| Formula | Symmetry | Case | Functional | Remark | Result | experiment |
|---|---|---|---|---|---|---|
| Zn₅HgSe₅Te | No. 156 | - | WC | doubtful: it includes the strain energy of another functional's geometry | formation energy from the elements -0.52 eV atom⁻¹ | - |
| YGa₂N₃ | No. 8 | at 5 GPa | DFT-PBE | - | theoretical E_g 1.16 eV | - |
| KCNSe | No. 57 | - | vdW-DF | doubtful | reciprocal of the direction-averaged inverse hole effective mass 1.624 mₑ | - |
| Cs2AgPCl6 | P4/mmm | at 6 GPa | DFT-PBE | - | DOS near E_F (about ±0.2 eV) 0.128 states/eV per atom | - |
| ordered OsSe₁.₅Te₀.₅ | No. 156 | - | PBE+D3(BJ) | - | DOS near E_F (about ±0.2 eV) 0.738 states/eV per atom | - |
| hcp copper | - | +1% biaxial strain in the (0001) plane | GFN1-xTB (tight binding) | - | V/N 14.1 Å³ per atom | unstrained Cu (Fm-3m): volume 11.49 Å³/atom (180 K, diffraction) |
| Cu₂CdSnO₄ | No. 164 | - | DFT-PBEsol | - | cell parameter a 3.411 Å; lattice constant c 11.49 Å; density 6.056 g/cm^3; mean nearest-neighbour (NN) spacing 1.900 Å; shortest Cu–neighbor distance in the first coordination shell 1.753 Å; maximum first-shell Cu–neighbour separation r_max 1.851 Å | - |
| Mo₄S₅SeTe₂ | No. 8 | - | rev-vdW-DF2 | - | cell parameter a 26.75 Å; cell length b 3.278 Å; lattice constant c 5.644 Å; density 6.009 g/cm^3; mean nearest-neighbour (NN) spacing 2.473 Å; interaxial angle β in the conventional cell 101.3 ° | - |